Calculated properties

- SrMg<sub>2</sub>SnGe (I4mm, #107), m/n superlattice, m = 3, n = 3: DFT-r2SCAN volume 26 Å³/atom
- Zr2InGa (Cmmm): DFT-r2SCAN reflectance at 589 nm 47.89 %, refractive index at 589 nm 3.136, extinction coefficient at 589 nm 2.639, refractive index at 193 nm 1.589, extinction coefficient at 193 nm 2.606
- hexagonal La2O3 (P-3m1): DFT-HSE06 calculated band gap 5.3 eV; vs experiment: band gap 5.4 eV (single crystal, optical absorption edge)
- TiWRu6Al4 (Pmma), 2 + 2 superlattice: DFT-PBEsol volume 14 Å³/atom
- Y<sub>4</sub>C<sub>2</sub>SeS (R3m, #160), m/n superlattice, m = 2, n = 2: DFT-HSE06 density 5.221 g/cm³, mean distance to the nearest neighbour 2.607 Å, lattice constant a 3.693 Å, lattice constant c 79.26 Å, mean distance from S to its 6 nearest neighbours 2.859 Å, mean distance from Se to its 6 nearest neighbours 2.936 Å
- D03 Fe<sub>3</sub>Ga (Fm-3m, #225): LDA (VWN) density of states within about 0.4 eV of the Fermi level 1.089 states/eV per atom, spin polarisation near the Fermi level -15.21 %, largest spin moment on one atom 2.350 μB; vs experiment: ordered moment 2.18 μB (for Fe, 298 K, site D)
- SrHgBi (P6<sub>3</sub>mc, #186): DFT-PBEsol density of states within about 0.4 eV of the Fermi level 0.476 states/eV per atom, elastic constant C11 53.05 GPa, elastic constant C12 69.27 GPa, elastic constant C13 19.09 GPa, elastic constant C33 35.15 GPa, elastic constant C44 18.36 GPa
- BaSrFe2Co2P4 (C222), 1 + 1 superlattice: HSE03 volume 17 Å³/atom
- Hf2TaNbSi2 (Pma2), 1 + 1 superlattice: DFT-r2SCAN energy of formation -0.7 eV/atom
- ErHCl, two-dimensional (2D) nanosheet, 180°-twisted bilayer, Cl-on-Cl stacking: rVV10 work function 4.5 eV
- PuGa<sub>2</sub> (P6/mmm, #191): DFT-PBEsol lattice constant a 4.512 Å, lattice constant c 3.259 Å, density 11.09 g/cm³, mean distance to the nearest neighbour 2.761 Å, mean distance from Ga to its 3 nearest neighbours 2.605 Å; vs experiment: a = 4.246, c = 4.119 Å (AlB2 type), density 9.77 g/cm³ (AlB2 type, X-ray)
- Ti<sub>4</sub>Ni<sub>3</sub>Pt<sub>3</sub> (C2/m, #12), m/n superlattice, m = 2, n = 2: MACE-MPA-0 (machine-learned potential) energy of formation -0.6 eV/atom